First-principles data

DFT (PBE) gives Sr2ZrTiO6 (P4/mbm) a formation energy of -3.19 eV per atom. PET-MAD-S 1.6 (machine-learned potential) predicts that tetragonal K5Cl4I (P4/mmm) has a volume of 33.4 Å³ per atom. DFT (PBEsol) gives monoclinic VSrN2 (P21/c) a formation energy of -1.20 eV per atom. HSE06@PBE gives a sheet of W2MoTe2SSe3 (+1.5% biaxial strain in its plane) (remark: doubtful) an ionization energy of 5.14 eV. r2SCAN meta-GGA predicts that tetragonal Mo3Nb3C4 (P4mm) has a volume of 12.3 Å³ per atom. MACE-MPA-0 (machine-learned potential) gives TaNbSe5 (Cm) (remark: without LO-TO splitting) a highest zone-center phonon of 258 cm⁻¹. r2SCAN+rVV10 gives B2NAs (P-6m2) a volume of 13.5 Å³ per atom. DFT (PBEsol) predicts that ZnS (P3m1) (-3.6% uniaxial strain along [0001], other dimensions held) has a hole mass (harmonic mean over directions) of 0.380 m_e, an energy relative to the unstrained cell of 12.49 meV/atom and a uniaxial stress, positive in tension of -5.555 GPa. As measured, unstrained ZnS (phase not stated) has a hole mass of 0.58 m_e. DFT (PBEsol) gives a free-standing 2D crystal of PtSnS2Te2 (remark: doubtful) an ionization energy of 4.35 eV. SevenNet-l3i5 (machine-learned potential) gives CrB (Cmcm) (-0.8% biaxial strain in the (001) plane) an energy relative to the unstrained cell of 1.591 meV/atom and a mean in-plane stress, positive in tension of -3.832 GPa. DFT-LDA gives hexagonal MoWS4 (P-6m2) a shear modulus (Hill average) of 47.52 GPa, a Young's modulus (Hill average) of 113.9 GPa, an elastic constant C11 of 254.7 GPa, an elastic constant C12 of 58.61 GPa and an elastic constant C13 of 11.52 GPa. PW91 gives a free-standing 2D crystal of PtSnS2Se2 a hole mass (harmonic mean over directions) of 0.411 m_e. PET-MAD-S 1.6 (machine-learned potential) predicts that rhombohedral Zn3Mg2S3Se2 (R3m) has a formation energy of -1.18 eV per atom. DFT (PBE) gives monoclinic In2Na2S3 (C2/m) ((010) in-plane biaxial strain of +1.6%) a lattice constant a of 7.052 Å, a lattice constant b of 11.91 Å, a lattice constant c of 9.002 Å, a density of 3.378 g/cm³, a mean distance to the nearest neighbour of 2.695 Å and a shortest distance from In to its first shell of neighbours of 2.541 Å. SevenNet-0 (machine-learned potential) predicts that trigonal NiCd2MgO4 (P3m1) has an elastic constant C44 of 21.91 GPa, a Poisson's ratio (Hill average) of 0.396, a longitudinal speed of sound in a polycrystal of 4.766 km/s, a transverse speed of sound in a polycrystal of 1.978 km/s and an elastic Debye temperature of 272.7 K. DFT (PBEsol) predicts that LiICl2 (R-3m) has an electron effective mass of 1.28 electron masses. vdW-DF-C09 gives hexagonal BiIn3Ni8 (P-6m2) a density of states within about 0.4 eV of the Fermi level of 0.722 states/eV per atom. PBE+D3(BJ) gives hexagonal tungsten disulfide (P63/mmc) (uniaxially strained by +1% along [11-20]) a lattice constant c of 12.12 Å, a density of 7.821 g/cm³, a mean distance to the nearest neighbour of 2.405 Å, a shortest distance from S to its first shell of neighbours of 2.405 Å, a longest distance from S to its first shell of neighbours of 2.413 Å and a mean transverse strain of -0.169 %. In the lab, unstrained WS2 (2H, P63/mmc) shows a = 3.153, c = 12.323 Å (X-ray diffraction) and a density of 7.732 g/cm³ (calculated from X-ray cell). SevenNet-l3i5 (machine-learned potential) predicts that SnGeSiO6 (P2) (remark: without LO-TO splitting) has a highest zone-center phonon of 1060 cm⁻¹. DFT-LDA predicts that HfZrO4 (Pc) (+1% uniaxial strain along [010]) has a volume of 10.9 Å³ per atom. rev-vdW-DF2 gives monoclinic Ge8SSe7 (Pm) (uniaxially strained by -1.2% along [010]) an energy relative to the unstrained cell of 0.557 meV/atom and a uniaxial stress, positive in tension of -0.635 GPa. MACE-MPA-0 (machine-learned potential) gives orthorhombic Sn2Cu3Ag3 (Pmm2) ((001) in-plane biaxial strain of +2%) an energy relative to the unstrained cell of 3.595 meV/atom and a mean in-plane stress, positive in tension of 1.679 GPa. DFT (PBE) gives orthorhombic Al2ScInN4 (Pmm2) (remark: without LO-TO splitting) a highest zone-center phonon of 692 cm⁻¹. rev-vdW-DF2 predicts that cubic V2Ti (Fd-3m) (uniaxially strained by -0.75% along [111]) has a density of states within about 0.2 eV of the Fermi level of 2.682 states/eV per atom.